## Ag2As2NaSr (P-3m1)
r2SCAN meta-GGA results
average volume per atom: 24 Å^3/atom

## BSc3Sn (Pm-3m)
r2SCAN meta-GGA results
average volume per atom: 20 Å^3/atom
expt.: volume = 19.10 Å³/atom (diffraction)

## RbCuSe (P63/mmc)
r²SCAN+rVV10 results
average volume per atom: 26 Å^3/atom

## C2O2Rb (I4/mmm)
r2SCAN meta-GGA results
average volume per atom: 18 Å^3/atom